DFT results

| crystal | symmetry | system | functional | remark | maximum zone-center phonon frequency (no LO-TO splitting) [1/cm] | expt. |
|---|---|---|---|---|---|---|
| carbon (C) | - | 2D form | r²SCAN | without LO-TO splitting | 1597 | - |
| rock salt gallium arsenide | - | - | r²SCAN | without LO-TO splitting | 114 | GaAs (F-43m): highest zone-centre phonon = 267.5 cm⁻¹ (zone-centre TO phonon) |
| hexagonal AlC2GeTi4 | #187 | - | PET-OMat-S (machine-learned potential) | without LO-TO splitting | 639 | - |
| tetragonal AlGaP2 | #115 | +1% biaxial strain in the (001) plane | GGA-PBE | without LO-TO splitting | 419 | - |